formula	symmetry	case	theory	atomic volume [Å³/atom]	lab value
SnB₃	R-3m	-	DFT (LDA)	11.5	-
cuprite Cu₂O	-	+0.5% axial strain in the [001] direction	PBE+D3(BJ)	13.1	unstrained Cu2O (Pn-3m): volume 12.97 Å³/atom (diffraction)
ordered Ga₀.₅Al₀.₅Sb	P-4m2	(001) biaxial strain, ε = +2.4%	rSCAN	30.0	-
B11 ZrAg	P4/nmm	-	DFT (PBEsol)	19.4	volume 19.85 Å³/atom (diffraction)
Li₂AgIn	F-43m	-	revTPSS	16.9	volume 17.74 Å³/atom (diffraction)
SrPbSe₂	P4/mmm	-	DFT (PBEsol)	29.1	-
Ag	Fm-3m	-	DFT (LDA)	16.1	volume 16.87 Å³/atom (diffraction)
BGaP2	R3m	-	PET-OMat-S (machine-learned potential)	16.1	-
hexagonal Li3P	P63/mmc	-	PET-MAD-S 1.6+D3(BJ) (machine-learned potential)	14.2	volume 14.63 Å³/atom (167 K, diffraction)
MgAuSb	F-43m	-	PET-OMAD-S (machine-learned potential)	22.4	-
LiGa	Fd-3m	-2% biaxial strain in the (001) plane	DFT (PBE)	15.3	unstrained LiGa (Fd-3m): volume 14.54 Å³/atom (diffraction)
rhombohedral perovskite KNbO₃	-	(0001) biaxial strain, ε = -2.25%	LAK	13.0	unstrained KNbO3 (P4mm): volume 12.98 Å³/atom (diffraction)
B2 NiAl	Pm-3m	at 5 GPa	DFT (PBE)	11.8	NiAl (Pm-3m) at ambient pressure: volume 11.96 Å³/atom (diffraction)
2H-ZnS	-	external pressure of 7.5 GPa	DFT (PBEsol)	17.8	ZnS (P63mc) at ambient pressure: volume 19.81 Å³/atom (diffraction)
NbP₂	C2/m	-	DFT (PBEsol)	15.6	-
ordered Al₀.₇₅In₀.₂₅Sb	P-43m	-	DFT (PBE)	32.0	-
AgInS₂	R-3m	-	DFT (PBEsol)	19.2	volume 19.76 Å³/atom (diffraction)
OsS₂	P4₂/mnm	-	MACE-MPA-0 (machine-learned potential)	17.3	OsS2 (Pa-3): volume 14.79 Å³/atom (diffraction)
ZrSiSe	P4/nmm	-	DFT (LDA)	17.6	volume 18.30 Å³/atom (diffraction)
ZnAl₂O₄ spinel	-	-	PET-OMAD-S (machine-learned potential)	9.5	volume 9.44 Å³/atom (diffraction)
AlBN₂	R3m	-	PET-OMat-S (machine-learned potential)	8.3	-
YSeH	P-6m2	-	optB86b-vdW	16.4	-
In₂NAs	P-4m2	-	DFT (PBEsol)	21.1	-
fcc Cu	-	(001) biaxial strain, ε = -2.4%	EAM (force field)	11.6	unstrained Cu (Fm-3m): volume 11.81 Å³/atom (diffraction)